First-principles data

vdW-DF2 gives rhodochrosite (manganese carbonate) in #167 (remark: in its own antiferromagnetic order) a net magnetic moment of 0.00 μB per atom.

r²SCAN-L gives B2 FeAl a formation energy of -0.33 eV per atom. Experiment gives it a formation enthalpy of -50 kJ/mol, or -0.26 eV/atom (thermochemical measurement).

QSGW predicts that rocksalt LiCl (on the r2SCAN structure) has a calculated least direct gap of 10.59 eV. When it is measured, the band gap is 9.5 eV (approximate, exciton absorption not clearly separated, optical absorption).

AM05 predicts that OsSe2 in Pa-3 has a formation energy of -0.21 eV per atom. Experiment gives it a formation enthalpy of -0.415 eV/atom (298 K).